First-principles data

- Ag₂NbS₈P₂ [Pnma]: HSE06 lattice constant a 12.512 Å, lattice parameter b 26.693 Å, unit-cell parameter c 6.839 Å [experiment: a = 12.219, b = 26.372, c = 6.752 Å (diffraction, on the paper's own axes)]
- trinickel silicide (Ni₃Si) [Pm3̄m]: BEEF-vdW lattice constant a 3.522 Å [experiment: a = 3.506 Å]